First-principles data

- trigonal Zr2Se3Te (space group #164): PBE+D3(BJ) (remark: doubtful) cell volume per atom 25.2 Å^3/atom
- tetragonal LiBe2SiGe (space group #129), -1% biaxial strain in the (001) plane: DFT-LDA cell volume per atom 13.3 Å^3/atom
- rhombohedral ZnMn3O7 (space group #148), -2% biaxial strain in the (0001) plane: MACE-MPA-0 (machine-learned potential) cell volume per atom 11.2 Å^3/atom
- cubic lithium orthoantimonate (space group #215): MACE-MPA-0+D3(BJ) (machine-learned potential) cell volume per atom 19.0 Å^3/atom; vs measured: Li3SbO4 (P2/c): volume = 9.49 Å³/atom (293 K, diffraction)
- trigonal Ge3C (space group #156), at 8 GPa: DFT-LDA cell volume per atom 15.4 Å^3/atom
- monoclinic Li2TaNbO6 (space group #5), +1% biaxial strain in the (100) plane: r2SCAN meta-GGA cell volume per atom 12.2 Å^3/atom
- orthorhombic Li3Cu3NAs (space group #47): GGA-PBE cell volume per atom 20.4 Å^3/atom
- hexagonal Zn2AsI (space group #187): PET-OMAD-S (machine-learned potential) cell volume per atom 21.8 Å^3/atom
- rhombohedral Hg5S3Se2 (space group #160): GGA-PBEsol cell volume per atom 26.7 Å^3/atom
- rhombohedral InScZnO4 (space group #160), +1.5% uniaxial strain along [1-100]: GGA-PBEsol cell volume per atom 12.6 Å^3/atom
- tetragonal iridium(IV) oxide (space group #136): r2SCAN meta-GGA cell volume per atom 10.8 Å^3/atom; vs measured: volume = 10.68 Å³/atom (diffraction)
- trigonal La2YLuO6 (space group #156): MACE-MPA-0 (machine-learned potential) cell volume per atom 14.9 Å^3/atom
- cubic Zr4Co7Ge6 (space group #229), -1.5% uniaxial strain along [001]: MACE-MPA-0 (machine-learned potential) cell volume per atom 14.5 Å^3/atom
- trigonal Sn5SiGe6 (space group #156): GFN1-xTB (tight binding) cell volume per atom 27.5 Å^3/atom
- monoclinic Au3InBi (space group #10), -1% biaxial strain in the (001) plane: SevenNet-l3i5 (machine-learned potential) cell volume per atom 23.8 Å^3/atom
- rhombohedral Mg2GeSiO6 (space group #146), -2% biaxial strain in the (0001) plane: SevenNet-0 (machine-learned potential) cell volume per atom 9.3 Å^3/atom